{"formula": "hcp Ru", "sg": "P63/mmc", "case": "at 6 GPa", "measured": "Ru (P63/mmc) at ambient pressure: volume = 13.55 Å³/atom (diffraction)", "xc": "r2SCAN", "volume [Å3/atom]": 13.3}
{"formula": "Bi₂RuAlO₆", "sg": "P4/mmm", "xc": "r2SCAN", "volume [Å3/atom]": 11.5}
{"formula": "Ga2AsP", "sg": "Cm", "xc": "revPBE+D3", "electron effective mass m* [m₀]": 0.16}
{"formula": "Sc₂ZnSn", "sg": "P4/mmm", "xc": "PBEsol", "near-Fermi-level density of states (DOS, window half-width ≈ 0.2 eV) [states/eV per atom]": 0.575, "mean magnitude of the group velocity on the Fermi surface [10⁵ m/s]": 3.141}
{"formula": "YAl₂N₃", "sg": "Immm", "case": "with the lattice vectors of YSc₂N₃", "xc": "HSE06", "calculated bandgap energy [eV]": 2.21}
{"formula": "antifluorite Rb₂S", "sg": "Fm-3m", "measured": "volume = 37.31 Å³/atom (diffraction)", "xc": "r2SCAN", "volume [Å3/atom]": 39.1}
{"formula": "AlGaMgO4", "sg": "R3m", "xc": "LDA", "volume [Å3/atom]": 10.2}
{"formula": "ordered In₀.₁₂₅Al₀.₈₇₅N", "sg": "P3m1", "case": "(10-10) plane strained biaxially by +2%", "xc": "PBEsol", "calculated smallest direct gap [eV]": 1.174}
{"formula": "LiAg₃", "sg": "P6₃/mmc", "case": "+3% equibiaxial strain in (0001), other strain components zero", "xc": "PBEsol", "N(E_F) [states/eV per atom]": 0.315, "strain energy per atom [meV atom⁻¹]": 14.78, "⟨σ_∥⟩ (tension positive) [GPa]": 4.819}
{"formula": "Ga₆Se₇", "sg": "P2₁/m", "case": "at 4 gigapascals", "xc": "PBEsol0", "remark": "doubtful", "calculated bandgap energy [eV]": 0.91}
{"formula": "MoSeTe", "case": "atomically thin sheet", "xc": "PBE", "average in-plane Young's modulus of the sheet [N/m]": 90.78}
{"formula": "ScInAl₂O₆", "sg": "R32", "case": "ordered R32 structure with 100% unlike-atom pairs", "xc": "PBEsol", "total-energy difference E − E(ordered R3) [meV atom⁻¹]": 4.254}
{"formula": "TiW", "sg": "Cmmm", "case": "+1.2% [010]/[100] shear strain", "xc": "PBE", "calculated bandgap energy [eV]": 0.00}
{"formula": "CaH₂O₂", "case": "atomically thin sheet, biaxial in-plane strain ε = +3%", "xc": "revPBE+D3(BJ)", "strain energy per atom [meV atom⁻¹]": 6.783, "mean in-plane 2D stress (positive = tensile) [N/m]": 1.596}
{"formula": "YNbInC", "sg": "P6₃mc", "xc": "SevenNet-0 (machine-learned potential)", "ΔH_f [eV per atom]": -0.46}
{"formula": "ordered InTe₀.₅Se₀.₅", "case": "atomically thin sheet", "xc": "HSE06", "calculated smallest direct gap [eV]": 2.341}
{"formula": "sulvanite-type Cu₃VSe₄", "xc": "PBEsol", "wavenumber of the lowest-lying optical phonon at the Brillouin zone centre (negative if imaginary) [cm^-1]": 73.35}
{"formula": "LiPbP", "sg": "P4₂/mmc", "xc": "PET-MAD-S 1.6 (machine-learned potential)", "wavenumber of the lowest-lying optical phonon at the Brillouin zone centre (negative if imaginary) [cm^-1]": -141.2}
{"formula": "HfZr₂N₃", "sg": "P2/m", "xc": "PBE", "volume [Å3/atom]": 12.0}
{"formula": "SiAs₂CSe₅", "sg": "P3m1", "xc": "LDA", "ΔH_f [eV per atom]": 0.44}
{"formula": "ordered Mg₀.₂₅Cd₀.₅Hg₀.₂₅Se", "sg": "Cm", "xc": "LDA", "harmonic average of the effective mass of holes over crystal directions [m₀]": 0.183}
{"formula": "CuGaTi₂O₆", "sg": "R3", "xc": "SevenNet-0 (machine-learned potential)", "Hill shear modulus [GPa]": 51.68, "VRH Young's modulus [GPa]": 140.2, "elastic constant C11 [GPa]": 290.2, "elastic constant C12 [GPa]": 167.8, "elastic constant C13 [GPa]": 96.99, "elastic constant C33 [GPa]": 211.1}
{"formula": "Ti₂Pt₃Se₁₀", "sg": "P-3m1", "case": "(11-20) plane strained biaxially by -1%", "xc": "PBE+D3(BJ)", "strain energy per atom [meV atom⁻¹]": 1.547, "⟨σ_∥⟩ (tension positive) [GPa]": -1.159}
{"formula": "PtWSe₂Te₂", "sg": "Pm", "xc": "r2SCAN+rVV10", "calculated bandgap energy [eV]": 0.00}